## ordered W<sub>0.5</sub>Mo<sub>1.5</sub>N (C2/m), (010) biaxial strain, ε = +1%
SevenNet-l3i5 (machine-learned potential) results
volume: 12.3 Å³ per atom

## Janus SnSSe (P3m1), under 1.5 GPa pressure
LDA results
volume: 22.1 Å³ per atom

## WTi<sub>3</sub>O<sub>8</sub> (C2/m)
PBE results
volume: 11.0 Å³ per atom

## nickel trialuminide (Cmmm)
r2SCAN results
volume: 13.8 Å³ per atom

## ordered TiGe<sub>0.5</sub>Si<sub>1.5</sub> (P2/c)
PBEsol results
volume: 14.2 Å³ per atom

## molybdomenite (lead selenite), (001) biaxial strain, ε = -0.8%
rVV10 results
volume: 16.2 Å³ per atom
measured: unstrained PbSeO3 (P21/m): volume 16.00 Å³/atom (diffraction)

## Pb<sub>2</sub>ZrSnO<sub>6</sub> (Pmm2)
MACE-MPA-0 (machine-learned potential) results
volume: 14.7 Å³ per atom

## WC-type molybdenum mononitride, (0001) biaxial strain, ε = +0.8%
PBEsol results
volume: 10.0 Å³ per atom
measured: unstrained MoN (P63mc): volume 10.01 Å³/atom (diffraction)

## PbSi<sub>5</sub>C<sub>6</sub> (P3m1)
PBE results
volume: 11.7 Å³ per atom

## PdAg<sub>2</sub>ZnAl<sub>4</sub> (Amm2), (010) biaxial strain, ε = +1.6%
PET-MAD-S 1.6 (machine-learned potential) results
volume: 16.1 Å³ per atom

## LaScNb<sub>2</sub>O<sub>8</sub> (I-4), +1.5% uniaxial deformation along [001]
PBEsol results
volume: 12.3 Å³ per atom

## bcc Fe (Im-3m)
PBEsol results
volume: 10.9 Å³ per atom
measured: volume 11.78 Å³/atom (298 K, diffraction)

## FeNi (R-3m)
MACE-MPA-0 (machine-learned potential) results
volume: 11.4 Å³ per atom
measured: FeNi (P4/mmm): volume 11.49 Å³/atom (diffraction)

## TaNbFe4In2 (R-3m), -1.2% biaxial strain in the (0001) plane
PET-OMAD-S (machine-learned potential) results
volume: 13.6 Å³ per atom

## TiWZn<sub>6</sub> (P4/mmm)
LDA results
volume: 13.4 Å³ per atom

## La<sub>2</sub>RuAlO<sub>6</sub> (P4/mmm), under 3 GPa pressure
PBEsol results
volume: 11.3 Å³ per atom